[SevenNet-0+D3(BJ) (machine-learned potential)] germanium diselenide (GeSe2) (P2_1/c) (remark: doubtful: it relaxed to a cell whose proportions differ from the given one's by over 8%): average volume per atom = 26.7 Å^3/atom
[DFT (r2SCAN)] HfMn2As2 (I4/mmm), on the lattice of HfMn2P2: B0 = 320 GPa
[PBEsol+DMFT] Pt7Ni4 (P-1): long-time d-shell moment in the paramagnet (maximum over sites) = 0.392 μ_B, largest unscreened (instantaneous) d-shell local moment = 1.058 μ_B, quasiparticle mass renormalisation = 1.614
[DFT (r2SCAN)] CdSnGePAs (P1): density of states N(E) averaged over approximately EF ± 0.2 eV = 0.048 states/eV per atom, G_Hill = 30.51 GPa, aggregate Young's modulus Y (VRH) = 77.89 GPa, VRH Poisson's ratio = 0.276, longitudinal sound speed in the polycrystalline material = 4.186 km/s, transverse sound velocity vt of the polycrystalline aggregate = 2.327 km/s
[PET-OMat-S+D3(BJ) (machine-learned potential)] ZrGeSeTe3 (Cmc2_1): G_Hill = 21.24 GPa, aggregate Young's modulus Y (VRH) = 52.48 GPa, VRH Poisson's ratio = 0.235
[DFT-PBEsol] HfAu5Zn4 (P4/mmm), +2% biaxial strain in the (001) plane, other dimensions held (remark: doubtful): strain energy Es = 10.83 meV atom⁻¹
[DFT (r2SCAN)] La4InSnGe4 (P4/m) (remark: doubtful): density of states N(E) averaged over approximately EF ± 0.2 eV = 0.451 states/eV per atom
[hybrid DFT (HSE06)] MgZn3Hg2Te6 (C2): mass per unit volume = 6.047 g/cm³, ⟨dNN⟩ = 2.706 Å, a = 6.306 Å, unit cell dimension b = 19.11 Å, c = 6.324 Å, lattice angle β of the conventional cell = 90.02 deg
[DFT-PBEsol] Ga6Al2As5Sb3 (R3m): average volume per atom = 25.1 Å^3/atom
[TM] C20H28S4 (P-1) (remark: doubtful: it includes the strain energy of another functional's geometry): enthalpy of formation = -0.11 eV/atom
[SevenNet-l3i5 (machine-learned potential)] Ag2Li2RhO4 (C2/m) (remark: without LO-TO splitting): highest Γ-point phonon frequency = 609 1/cm
[DFT (r2SCAN)] MnCo4Al2Cd (Pmmm): net magnetization = 0.79 μ_B/atom
[DFT-PBEsol] In2BiSe (R-3m): min. optical phonon freq. at Γ (imag. as negative) = 79.12 1/cm
[PET-OMat-S (machine-learned potential)] Y2Pt4PbGa (P-3m1): G_Hill = 32.27 GPa, aggregate Young's modulus Y (VRH) = 88.33 GPa, second-order elastic constant C11 = 171.1 GPa, second-order elastic constant C12 = 119.8 GPa, second-order elastic constant C13 = 83.06 GPa, second-order elastic constant C33 = 126.0 GPa
[LAK] chalcopyrite magnesium silicon phosphide: average electron effective mass = 0.37 m0
[mBJ] thallium manganese fluoride (TlMnF3) (Pm-3m), +1% [001] uniaxial strain (remark: doubtful): hole effective mass (harmonic mean over directions) = 5.034 m0
[HSE06@PBE] Al6AsP5 (Cm), -2% [001] uniaxial strain: calculated VBM–CBM gap = 2.04 eV
[DFT-PBEsol] MnCo2Al5 (I4/mmm): enthalpy of formation = -0.39 eV/atom
[DFT (r2SCAN)] GaSnO3 (P-31m): hole effective mass (harmonic mean over directions) = 0.818 m0, G_Hill = 41.46 GPa, aggregate Young's modulus Y (VRH) = 110.4 GPa, second-order elastic constant C11 = 222.1 GPa, second-order elastic constant C12 = 84.88 GPa
[DFT (r2SCAN)] rock-salt titanium monocarbide (Fm-3m), +1% [110] uniaxial strain: average volume per atom = 10.2 Å^3/atom; vs expt.: unstrained TiC (Fm-3m): volume = 10.13 Å³/atom (diffraction)
[DFT-PBEsol] YPt2Ni (P4/mmm): longitudinal sound speed in the polycrystalline material = 4.489 km/s, transverse sound velocity vt of the polycrystalline aggregate = 2.382 km/s, θD from elastic constants = 315.6 K
[DFT-PBEsol] MgHgSn2P4 (I-4): enthalpy of formation = -0.14 eV/atom
[MACE-MPA-0 (machine-learned potential)] ScAu2Sn (R-3m): average volume per atom = 20.3 Å^3/atom
[DFT-PBEsol] CdHg3STe3 (Amm2): B0 = 45 GPa
[TM] VFeAs2 (Pmc2_1), up-up-down-down antiferromagnetic order: density of states N(E) averaged over approximately EF ± 0.4 eV = 0.738 states/eV per atom, maximum local spin moment = 1.373 μ_B, energy relative to the FM-initialized state = 18.26 meV per Fe atom
[MACE-MPA-0 (machine-learned potential)] HfInS2 (R-3m): second-order elastic constant C44 = 3.82 GPa, VRH Poisson's ratio = 0.231
[DFT-PBEsol] FeRh4AuGa2 (P4/mmm): a = 4.057 Å, c = 6.725 Å, mass per unit volume = 12.06 g/cm³, ⟨dNN⟩ = 2.597 Å, smallest first-neighbour distance of gold = 2.716 Å, distance from gold to the furthest atom in its first coordination sphere = 2.868 Å
[GFN1-xTB (tight binding)] HfTiV2N4 (Pmm2), +1.6% [001] uniaxial strain: average volume per atom = 8.7 Å^3/atom
[rVV10] MnGeSe4 (C2/m), using the MnGeS4 cell parameters: density of states N(E) averaged over approximately EF ± 0.2 eV = 0.417 states/eV per atom, spin polarization near EF = -3.04 %, G_Hill = 24.25 GPa, aggregate Young's modulus Y (VRH) = 66.56 GPa, maximum local spin moment = 2.523 μ_B, VRH Poisson's ratio = 0.372
[DFT (r2SCAN)] Zn2PtO4 (Imma), Imma order with 46% unlike pairs: enthalpy of formation = -0.96 eV/atom
[GAM] Co2NiSn (P4/mmm) (remark: doubtful): min. optical phonon freq. at Γ (imag. as negative) = 141.7 1/cm
[SevenNet-0 (machine-learned potential)] rhombohedral vanadium(III) oxide, +2% [11-20] uniaxial strain: average volume per atom = 10.8 Å^3/atom; vs expt.: unstrained V2O3 (R-3c): volume = 9.91 Å³/atom (diffraction)